1T-SnSe2 (P-3m1), sheet, 4 layers / r2SCAN / directionally averaged hole effective mass (harmonic mean): 1.114 m0
GeBi2Te4, neutral Te vacancy (next to 3 Bi and 3 Ge) in a sheet, under +3% of biaxial strain in its plane, 28-atom cell / PBE (remark: doubtful) / electron affinity (EA): 4.5 eV
HfSiC2 (Cmc21, #36), neutral C monovacancy (V_C) (next to 3 Hf and 1 Si), biaxial ε∥ = +1.5%, (10-10) plane in the ordered lattice's basis, cell size 32 atoms / PBEsol (remark: doubtful: the moment doesn't fit the electron count, so bands are partly filled on this k-mesh) / net magnetic moment of the simulation cell (spin only): 0.883 μB / largest atomic spin magnetic moment: 0.050 μB
CuTiGe (copper titanium germanide) (Cmcm, #63), (100) surface plane, 7.5 Å slab / PBEsol / E_vac − EF: 3.9 eV
gamma-TaNO, (001) surface plane, 12.8 Å slab / HSE06@PBE / ionization potential: 6.8 eV
Bi2Sb2S3Se3 (P1, #1) / PBE+D3(BJ) / volume: 26 Å3/atom
MgZnO2 (magnesium zinc oxide) (C2/m, #12), (010) surface plane, 6.0 Å slab / r2SCAN / electron affinity (EA): 3.5 eV
L10 PtPd (P4/mmm), (110) surface, 13.6 Å film / PET-OMat-S (machine-learned potential) / surface energy: 1.8 J m-2
Hf2TiN3 (hafnium titanium nitride) (P-3m1, #164), (10-10) surface plane, 8.2 Å slab / PBE / calculated band-gap energy: 0.0 eV
γ-MoC (P-6m2) / PBE / volume: 10 Å3/atom
rock-salt NbC (Fm-3m, #225), (001) surface plane, 13.4 Å slab / PBE / DOS within ~0.2 eV of EF: 0.345 states/eV per atom
MgSnN2 (magnesium tin nitride) (P-6m2, #187), neutral Li interstitial (Li_i), 32 atoms per supercell, pure elements as reference / PBE / defect formation enthalpy ΔHf: -0.6 eV
V2CO2 (I-4m2, #119), two-dimensional (2D) nanosheet, 3L / PBE+D3(BJ) / cleavage energy Ecl: 0.5 J m-2
MnP-type PdSi, (010) surface plane, 3.5 Å slab / PBEsol / DOS within ~0.2 eV of EF: 0.494 states/eV per atom
rock-salt SnSe (Fm-3m), (001) surface, 9.0 Å film / LAK / electron affinity (EA): 3.5 eV [expt.: SnSe (orthorhombic (GeS-type, Pnma)): electron affinity = 4.03 eV ((100) face, photoemission plus optical absorption)]
Hf3TaSi8 (hafnium tantalum silicide) (C222, #21), neutral Ta on the Hf site (Ta_Hf) (next to 4 Hf and 10 Si), 24 atoms per supercell, pure elements as reference / MACE-MPA-0 (machine-learned potential) / defect formation enthalpy ΔHf: 0.1 eV
Al4P3Sb (Amm2, #38), neutral P monovacancy (V_P) (site 1 of 2), 32-atom supercell / LAK / largest atomic spin magnetic moment: 0.074 μB
HfNi2Si2 (hafnium nickel silicide) (I4/mmm, #139), Au substitutional on Ni (Au_Ni), 1 in every 10 substituted / PBEsol / DOS within ~0.4 eV of EF: 0.485 states/eV per atom
Ti2NCl (P-6m2, #187), (11-20) surface plane, 4.5 Å slab / LDA / ionization potential: 4.3 eV
Li-Ca-Mg compound LiCaMg2 (P4/mmm, #123) / PET-MAD-S 1.6 (machine-learned potential) / C44: 23.54 GPa / ν_VRH: 0.235 / longitudinal wave velocity of the polycrystalline aggregate: 5.399 km s⁻¹ / aggregate shear-wave velocity VS: 3.178 km s⁻¹ / Debye temperature ΘD from the average sound velocity: 354.4 K
La2Ti2SiO9 (C2/m, #12), Y substitutional on La (Y_La) (7-fold site), 1 in every 4 substituted / r2SCAN / a-axis length: 16.81 Å / b-axis lattice constant: 5.740 Å / length of lattice vector c: 7.580 Å / average bond length at the dopant site (7 nearest neighbors): 2.423 Å / relative change in volume per atom: -2.194 %
NbPdSi (Pnma), (001) surface, 11.1 Å film / PBEsol / E_vac − EF: 4.3 eV
Y-Ni compound YNi5 (P6/mmm, #191), Sr substitutional on Y (Sr_Y), 1 in every 6 substituted / PBEsol / energy of substitution: 2.0 eV
In2Ga2AlP5 (indium gallium aluminum phosphide) (Imm2, #44), (010) surface plane, 4.0 Å slab / HSE06 / electron affinity (EA): 3.3 eV
corundum-type In2O3 (R-3c), (0001) surface, 9.8 Å film / r2SCAN / electron affinity (EA): 4.6 eV [expt.: In2O3 (Ia-3): electron affinity = 4.3 eV]
HfMn3Fe3SiGe5 (P2) / PBEsol / DOS within ~0.4 eV of EF: 0.686 states/eV per atom / near-EF spin polarization: -24.91 % / largest atomic spin magnetic moment: 1.783 μB / mixing enthalpy with respect to P2 HfMn3Fe3Ge6 and P2 HfMn3Fe3Si6: 18.58 meV/atom
alpha-SnO (P4/nmm, #129), two-dimensional (2D) nanosheet, 5L / LDA / calculated band-gap energy: 0.2 eV [expt.: SnO (P4/nmm): optical gap = 4.2 eV (nanostructure, 1 layer, electron energy-loss onset)]
In4Se3S, two-dimensional (2D) nanosheet / HSE06@PBE (remark: doubtful) / ionization potential: 6.5 eV
orthorhombic CsAgCl2, (001) surface plane, 5.8 Å slab / RPBE+D3(BJ) / ionization potential: 5.3 eV
CaH2O2 (P-3m1, #164), two-dimensional (2D) nanosheet, layer count 1 / HSE06@PBE / calculated lowest direct band-gap energy E_dir: 5.337 eV
zinc-blende HgSe, (110) surface plane, 8.7 Å slab / r²SCAN+rVV10 (remark: doubtful: it includes the strain energy of another functional's geometry) / surface energy: 0.3 J m-2
beta-GaN, (110) surface plane, 6.4 Å slab / PBEsol / electron affinity (EA): 4.2 eV [expt.: GaN (P63mc): electron affinity = 4 eV]